tetragonal Al₄CoPt (I422) by RPBE => formation energy -0.51 eV/atom
Ni2PAs (Amm2), Amm2 order with 39% unlike pairs by GGA-PBE => DOS within ~0.4 eV of EF 0.528 states/eV per atom
orthorhombic Ag₃Al₂Ni₃ (Pmm2), (001)-plane biaxial strain: -1% by LDA => theoretical bandgap energy 0.00 eV
trigonal Cu₂GaInO₄ (P3̄m1) by r2SCAN+D3(BJ) => formation energy -1.37 eV/atom
monoclinic Ga₃N₆Sc₂Y (Cm) by B3LYP => theoretical bandgap energy 3.00 eV
orthorhombic AgMo (Cmme) by SevenNet-l3i5 (machine-learned potential) (remark: doubtful: it relaxed to a cell whose proportions differ from the given one's by over 8%) => lowest zone-center optical phonon frequency (negative if imaginary) -44.05 cm-1
rhombohedral HgMg₂Te₄Zn (R3m) by GGA-PBE => hole effective mass (harmonic mean over directions) 0.177 m0
tetragonal copper aluminum ditelluride (I4̄2d) by HSE => theoretical bandgap energy 1.98 eV; vs lab value: band gap 2.06 eV
hexagonal tungsten disulfide (P6₃/mmc), (0001)-plane biaxial strain: +3% by SevenNet-l3i5+D3(BJ) (machine-learned potential) => cell volume per atom 18.3 Å3/atom; vs lab value: unstrained WS2 (P63/mmc): volume 17.68 Å³/atom (diffraction)
Nd2CuO4 (I4/mmm) by GGA-PBEsol => mass density 7.746 g cm⁻³, mean NN distance 2.148 Å, unit-cell parameter a 3.894 Å, lattice parameter c 11.76 Å, ⟨dNN⟩ (Nd site, 8-fold coordination) 2.448 Å; vs lab value: density 7.3 g/cm³ (tetragonal), a = 3.945, c = 12.171 Å (diffraction)
double perovskite Ba₂CaMoO₆, (001)-plane biaxial strain: +1.5% by GGA-PBE (remark: doubtful) => hole effective mass (harmonic mean over directions) 1.892 m0
hexagonal AlB₇N₈ (P6̄m2) by PBE+D3(BJ) => electron band mass 0.70 m0
tetragonal InPPt₅ (P4/mmm), (110) plane strained biaxially by +1%, remaining dimensions unchanged by GGA-PBE => mean NN distance 2.571 Å, shortest center-to-vertex distance in the In coordination polyhedron 2.825 Å, longest In–neighbour distance in the first coordination sphere 2.931 Å
chalcopyrite N₂NaP, (001)-plane biaxial strain: -2.4% by PET-OMAD-S (machine-learned potential) => cell volume per atom 10.6 Å3/atom; vs lab value: unstrained N2NaP (I-42d): volume 10.78 Å³/atom (diffraction)
orthorhombic HfMgO₆Sc₂ (Imm2) by r²SCAN => mass density 5.407 g cm⁻³, mean NN distance 2.013 Å, unit-cell parameter a 5.608 Å, unit cell dimension b 8.291 Å, lattice parameter c 5.135 Å, first-shell ⟨d⟩ at the Hf site 1.926 Å
cubic nickel germanate (Fd3̄m), (001) plane strained biaxially by +1.5%, remaining dimensions unchanged by rigid-ion Morse (force field) => strain energy 5.655 meV/atom, direction-averaged in-plane stress σip (positive for tension) 5.708 GPa
Al4P2AsSb (Pmm2) by SevenNet-l3i5 (machine-learned potential) => formation energy -0.45 eV/atom
MgZnSSe (Pmm2) by PBEsol+SOC => hole effective mass (harmonic mean over directions) 0.412 m0
tetragonal C₅TaZr₄ (I4/mmm), ε_[100] = +0.8%, uniaxial by GGA-PBEsol => cell volume per atom 12.4 Å3/atom
orthorhombic Ba₂O₆ScTa (Pmm2), (010)-plane biaxial strain: -2% by GGA-PBEsol => strain energy 13.58 meV/atom, direction-averaged in-plane stress σip (positive for tension) -8.103 GPa
orthorhombic bismuth tungstate (Cmce), ε_[001] = +2%, uniaxial by r²SCAN => cell volume per atom 13.5 Å3/atom; vs lab value: unstrained Bi2WO6 (Pca21): volume 13.53 Å³/atom (296 K, diffraction)
tetragonal Ag₂CaIN (P4/mmm), in the Na₂CaNI lattice by optB86b-vdW => N(EF) 0.070 states/eV per atom
orthorhombic Cr₂Na₂O₆Zn (Fdd2) by r²SCAN => maximum local spin moment 1.920 Bohr magnetons
B1 indium nitride, uniaxial strain ∥ [001]: +1.6%, transverse dimensions constant by GFN1-xTB (tight binding) (remark: without LO-TO splitting) => top zone-centre optical mode 261 cm-1; vs lab value: InN (F-43m): highest zone-centre phonon 457 cm⁻¹ (film, Raman scattering)
monoclinic Cd₃GeIn₂O₈ (Cm), in the Cd₃In₂SiO₈ lattice by HSE06@PBE => theoretical bandgap energy 1.51 eV
monoclinic HfO₆RuSr₂ (C2/m), (100)-plane biaxial strain: +1% by GGA-PBE => net magnetization 0.20 Bohr magnetons per atom
Al4PAs2Sb (Pmm2), +1% biaxial strain in the (001) plane by HSE06@PBE => theoretical direct band gap 1.437 eV
BiVSe4 (P21/m), started as P21 by GGA-PBEsol => cell volume per atom 30.4 Å3/atom
iron(II) sulfide, isolated sheet, +1.5% in-plane uniaxial strain perpendicular to the shortest lattice vector by GGA-PBEsol => mean NN distance 2.151 Å, height difference Δz between the highest and lowest atoms 2.432 Å, shortest center-to-vertex distance in the S coordination polyhedron 2.151 Å, longest S–neighbour distance in the first coordination sphere 2.163 Å, in-plane transverse strain -0.995 %
germanium disulfide, isolated sheet by WC => ionisation energy 5.55 eV
hexagonal AsPTa₂ (P6̄m2), ε_[112̄0] = +3%, uniaxial by GGA-PBE => lowest zone-center optical phonon frequency (negative if imaginary) 146.8 cm-1
trigonal AsIn₂N (P3m1), (0001) plane strained biaxially by +1.5%, remaining dimensions unchanged by GGA-PBE => DOS within ~0.4 eV of EF 0.151 states/eV per atom, strain energy 3.902 meV/atom, direction-averaged in-plane stress σip (positive for tension) 2.039 GPa